| compound | space group | case | experiment | theory | volume per atom [Å³ per atom] |
|---|---|---|---|---|---|
| O2Sn | P6_222 | at 4 GPa | O2Sn (P42/mnm) at ambient pressure: volume 11.92 Å³/atom (diffraction) | rigid-ion Morse (force field) | 23 |